Experiment gives unstrained MgSnN2 (alloy, Fm-3m) a band gap of 2.3 eV. revPBE+D3(BJ) predicts that magnesium tin nitride (MgSnN₂) (space group R3m) (uniaxial [0001] strain of +3%) has a calculated band-gap energy of 0.00 eV.
In experiments on YPtSb (F-43m), the volume is 23.05 Å³/atom (diffraction). r²SCAN+SOC gives half-Heusler yttrium platinum antimonide a volume per atom of 23.7 A^3/atom.
GGA-PBE predicts that HfZrPb₂O₆ (space group Cm) (remark: doubtful) has an electron effective mass m* of 0.36 m_e.
GGA-PBE gives TiSi₃O₈ (space group C2/m) (+2.25% isotropic strain within the (010) plane) a volume per atom of 9.0 A^3/atom.
SevenNet-l3i5 (machine-learned potential) gives Ga5PAs4 (space group R3m) a Voigt–Reuss–Hill shear modulus of 31.34 GPa, a Hill-averaged Young's modulus of 80.54 GPa, a C11 of 109.5 GPa, a C12 of 42.58 GPa, a C13 of 35.40 GPa and a C33 of 116.6 GPa.
MACE-MPA-0 (machine-learned potential) predicts that PbTi2SnO6 (space group P4/mmm) has a K0 of 181 GPa.
GGA-PBE predicts that HfTi4N5 (space group Immm) has an a of 3.054 Å, a unit cell dimension b of 4.321 Å, a unit-cell edge length c of 15.27 Å, a volumetric mass density of 7.253 g/cm³, an average nearest-neighbor distance of 2.133 Å and a shortest N–X distance (X in the first shell) of 2.116 Å.
MACE-MPA-0 (machine-learned potential) predicts that RuPdGe2 (space group P21) (-2.4% biaxial strain in the (001) plane) has a strain energy of 10.15 meV per atom and a mean in-plane stress σ∥ (positive = tensile) of -4.615 GPa.